First-principles data

Ti3Te4 (#166) by LDA -> density of states within about 0.2 eV of the Fermi level 1.447 states/eV per atom, spin polarisation near the Fermi level 43.84 %, largest spin moment on one atom 0.670 μB
VNbLu2O8 (#82) by PET-OMAD-S (machine-learned potential) -> highest zone-centre vibration of the computed cell 771.4 cm⁻¹
SnCa3Se4 (#123), at 0.5 GPa by PBEsol -> volume 25.5 Å³ per atom
ordered In0.5Al0.5Te (#166) by PBEsol (remark: without LO-TO splitting) -> highest zone-center phonon 254 cm⁻¹
ScFe2CrN (#123) by PBEsol (remark: doubtful: the cell isn't fully relaxed) -> density of states within about 0.4 eV of the Fermi level 0.937 states/eV per atom, spin polarisation near the Fermi level -10.79 %, shear modulus (Hill average) 115.2 GPa, Young's modulus (Hill average) 290.3 GPa, highest zone-centre vibration of the computed cell 669.0 cm⁻¹, largest spin moment on one atom 1.050 μB
AuAgBeGeO4 (#82) by r2SCAN -> volume 11.9 Å³ per atom
LiMgCa (#107) by PBEsol -> bulk modulus 22 GPa
MoHfS4 (#6) by SCAN+rVV10 -> formation energy -1.18 eV per atom
Cu2AgKBr4 (#23) by PET-OMat-S (machine-learned potential) -> bulk modulus 10 GPa
SiS2 (#14) by LDA (remark: doubtful: it includes the strain energy of another functional's geometry) -> formation energy -0.74 eV per atom; vs measured: SiS2 (Ibam): formation enthalpy = -250 kJ/mol, or -0.88 eV/atom (298 K, thermochemical tables)
NbLaBa2O6 (#87) by PBEsol -> formation energy -3.10 eV per atom
WNbSe2Te2 (#187) by r²SCAN+rVV10 -> lowest optical phonon at the zone centre (negative if imaginary) 21.09 cm⁻¹
CoCaF6 (#166), on the lattice of BaCoF6 by r²SCAN+rVV10 -> largest spin moment on one atom 3.472 μB
Ba4TeO3 (#221) by r2SCAN (remark: doubtful: the cell and its end members may not have kept one structure) -> energy of mixing from BaO and BaTe in the Fm-3m structure 556.2 meV/atom
Fe2Mn3 (#123) by OFR2 (remark: doubtful) -> density of states within about 0.2 eV of the Fermi level 1.095 states/eV per atom, spin polarisation near the Fermi level 68.82 %, largest spin moment on one atom 2.285 μB
RuV2Ti (#71) by r2SCAN -> density of states within about 0.2 eV of the Fermi level 0.586 states/eV per atom, mean Fermi velocity 4.695 10⁵ m/s, Drude plasma energy (mean over directions) 5.277 eV, resistivity times mean free path, ρλ (mean over directions) 9.420 10⁻¹⁶ Ω m²
TiTa5C3 (#156) by r²SCAN+D3(BJ)-ATM -> formation energy -0.73 eV per atom
Sn3SiS4Te4 (P1) by r²SCAN+D3(BJ) -> hole mass (harmonic mean over directions) 1.490 m_e, highest zone-centre vibration of the computed cell 516.0 cm⁻¹, energy of mixing from SiSTe and SnSTe in the P21/c structure -0.251 meV/atom
AlCd2 (#65) by r²SCAN+rVV10 -> density of states within about 0.2 eV of the Fermi level 0.305 states/eV per atom
Y2ScAg3O6 (C2/m) by MACE-MPA-0 (machine-learned potential) -> volume 16.2 Å³ per atom
AgCsSe (#129) by SG4 -> lowest optical phonon at the zone centre (negative if imaginary) 28.98 cm⁻¹
TiNbTa2N4 (#25), on the lattice of Ta2NbVN4 by r2SCAN -> mean distance to the nearest neighbour 2.185 Å, mean distance from the Ti site to its 6 nearest neighbours 2.183 Å
K6Au2IBr3 (C2) by r2SCAN -> mean distance from the K site to its 6 nearest neighbours 3.360 Å
Zn3MgCsSb3 (#25), on the lattice of CsMgZn3As3 by r2SCAN (remark: without LO-TO splitting) -> highest zone-center phonon 305 cm⁻¹
ordered ScAl0.5In0.5O3 (#14) by r2SCAN -> electron effective mass 0.68 electron masses
FeAgSb (#129) by r2SCAN -> density of states within about 0.2 eV of the Fermi level 0.512 states/eV per atom, spin polarisation near the Fermi level -39.68 %, largest spin moment on one atom 2.926 μB
SnPb4Se2Te3 (#160), -4.5% biaxial strain in the (0001) plane by MACE-MPA-0 (machine-learned potential) -> lowest optical phonon at the zone centre (negative if imaginary) 29.92 cm⁻¹
ordered Mg0.5Zn0.5S (#33), -0.5% biaxial strain in the (001) plane by AM05 -> computed band gap 2.87 eV
InZrHf (#129) by r²SCAN+SOC -> density of states within about 0.2 eV of the Fermi level 0.823 states/eV per atom
RhZrHf2 (#123) by rMGGAC (remark: doubtful) -> mean Fermi velocity 3.019 10⁵ m/s
Cd3PClI2 (Pm) by DSH -> computed band gap 2.88 eV
WSbO4 (#30) by r2SCAN -> formation energy -1.75 eV per atom